crystal & space group & functional & formation energy [eV/atom] & experiment \\
\hline
gallium(II) selenide (GaSe) & P6$_3$mc, hexagonal & DFT-PBE & -0.59 & GaSe (P-6m2): formation enthalpy = -159 kJ/mol (298 K) \\
Tm$_2$Pd$_4$SnSb & R$\bar{3}$m, rhombohedral & DFT-PBE & -0.87 & - \\